DFT results

- Cs2CdCl2Br2 [I4/mmm, #139]: r2SCAN0+SOC volume 35.7 Å³ per atom
- ordered SrSnAs0.25P0.75 [Cm, #8]: r2SCAN volume 28.8 Å³ per atom
- W2RuPt [P4/mmm]: PET-MAD-S 1.6 (machine-learned potential) volume 15.0 Å³ per atom
- MgMoO4 [P21/c]: PET-OMat-S (machine-learned potential) (remark: doubtful) volume 27.4 Å³ per atom; vs measured: MgMoO4 (C2/m): volume = 13.23 Å³/atom (293 K, diffraction)
- Ba2V3O9 [P21, #4], -0.5% biaxial strain in the (001) plane: r2SCAN+rVV10 volume 14.4 Å³ per atom; vs measured: unstrained Ba2V3O9 (P21): volume = 14.70 Å³/atom (diffraction)
- Au2AgZn [P4/mmm], at 9 GPa: PBEsol volume 15.2 Å³ per atom
- NbNi2Si3 [Cm, #8]: r2SCAN volume 14.0 Å³ per atom
- Al2NP [P3m1, #156], at 7.5 GPa: r2SCAN+D3(BJ) volume 14.1 Å³ per atom
- SrTi2N3 [Immm]: r2SCAN+SOC volume 12.5 Å³ per atom
- BePbSb2 [I-42d], -1% biaxial strain in the (100) plane: r2SCAN volume 29.0 Å³ per atom
- YHCl2 [P63/mmc, #194]: optB88-vdW volume 19.4 Å³ per atom
- Hf2NSe [R3m, #160]: r2SCAN volume 15.4 Å³ per atom